MACE-MPA-0 (machine-learned potential) gives Mo2Co (Fm-3m) (remark: without LO-TO splitting) an ω_max(Γ) of 160 cm⁻¹.
GGA-PBEsol predicts that monoclinic TiSi2O6 (C2, No. 5) has an atomic volume of 15 A^3/atom.
Measurements on LiZn (Fd-3m) find a volume of 15.14 Å³/atom (diffraction). LAK predicts that LiZn (Pm-3m) has an atomic volume of 15 A^3/atom.
SevenNet-l3i5 (machine-learned potential) predicts that rhombohedral TiMn2B6 (R-3m, No. 166) has an atomic volume of 8 A^3/atom.
MACE-MPA-0 (machine-learned potential) predicts that monoclinic Co3Bi2P2 (C2/m, No. 12) has an atomic volume of 17 A^3/atom.
In the lab, Na2S2 (P-62m) shows a formation enthalpy of -94.9 kcal/mol, or -1.03 eV/atom (298 K). GGA-PBE gives cubic NaS (Pm-3m, No. 221) (remark: doubtful: it includes the strain energy of another functional's geometry) an E_f of -0.4 eV per atom.
SevenNet-l3i5 (machine-learned potential) gives rhombohedral PtCu3 (R-3m, No. 166) an atomic volume of 13 A^3/atom.
HSEsol gives cubic CsMgF3 (Pm-3m, No. 221) (ε = +3% along [111], all other strain components zero) a theoretical band gap of 8.7 eV.
PBE+D3(BJ) predicts that B2NP (C2/m) (at 1.5 GPa) has a unit cell dimension a of 13.81 Å, a b of 2.814 Å, a lattice parameter c of 5.025 Å, a density ρ of 2.409 g/cm3, an average nearest-neighbor distance of 1.555 Å and a min. N–1NN distance of 1.451 Å.
GGA-PBE predicts that monoclinic CuSbCl4 (P2/m, No. 10) (lattice parameters set to CuSbBr4 values) has a theoretical band gap of 0.6 eV.
GGA-PBEsol gives tetragonal LuIn2Ge (P4/mmm, No. 123) a bulk modulus of 72 GPa.
Measurements on MnAu2 (I4/mmm) find a = 3.363 Å (293 K, X-ray diffraction) and a density of 15.33 g/cm³ (body-centred tetragonal, powder, Debye-Scherrer X-ray diffraction). GGA-PBEsol predicts that tetragonal MnAu2 (I4/mmm, No. 139) has a unit cell dimension a of 3.339 Å, a lattice parameter c of 8.651 Å, a density ρ of 15.46 g/cm3, an average nearest-neighbor distance of 2.740 Å, a min. Au–1NN distance of 2.740 Å and a longest center-to-vertex distance in the Au coordination polyhedron of 2.936 Å.
LDA+U gives monoclinic H4CoO2BrCl (Cm, No. 8) (antiferromagnetic order between adjacent (001) planes) (remark: doubtful) a magnetic moment per atom of 0.0 μB per atom.
Measurements on Nb5Te4 (I4/m) find a = 10.231, c = 3.719 Å (Ti5Te4 type). r2SCAN meta-GGA predicts that tetragonal Nb5Te4 (I4/m, No. 87) has a density ρ of 8.109 g/cm3, an average nearest-neighbor distance of 2.812 Å, a unit cell dimension a of 10.36 Å, a lattice parameter c of 3.722 Å and a Nb-site bond distance averaged over the first neighbor shell of 2.892 Å.
HSE06@PBE gives tetragonal InAl3As4 (P-4m2, No. 115) a theoretical band gap of 1.7 eV.
MACE-MPA-0 (machine-learned potential) gives Sn2GePb2 (R3m) an E_f of 0.2 eV per atom.
PBE+D3(BJ) gives Al4PAs3 (Cm) (remark: doubtful) an electron band mass of 0.32 m_e.
GGA-PBE predicts that tetragonal LuTiAl2O6 (P4/mmm, No. 123) has a magnetic moment per atom of 0.1 μB per atom.
PW91 gives Ru3Co2Ni (P4/mmm) (on the lattice of Fe3Co2Ni) a magnetic moment per atom of 0.5 μB per atom.
GGA-PBEsol gives orthorhombic BaCaTi2O6 (Amm2, No. 38) a density ρ of 4.906 g/cm3, an average nearest-neighbor distance of 1.998 Å, a unit cell dimension a of 3.840 Å, a b of 7.667 Å, a lattice parameter c of 8.488 Å and an average distance from the Ca site to its 12 nearest neighbors of 2.787 Å.
HSE06 hybrid DFT predicts that a sheet of HfS2 (+4% uniaxial strain along a shortest lattice vector) has an electron affinity of 5.1 eV.
GGA-PBE gives tetragonal Sr3Ru2O7 (uniaxial strain ∥ [100]: +1%) a magnetic moment per atom of 0.3 μB per atom.
GGA-PBEsol predicts that rhombohedral HfZr (R-3m, No. 166) (remark: without LO-TO splitting) has an ω_max(Γ) of 129 cm⁻¹.
GGA-PBEsol gives D022 NbGa3 a DOS within ~0.2 eV of E_F of 0.169 states/eV per atom and a mean carrier speed at the Fermi energy of 3.343 10⁵ m/s.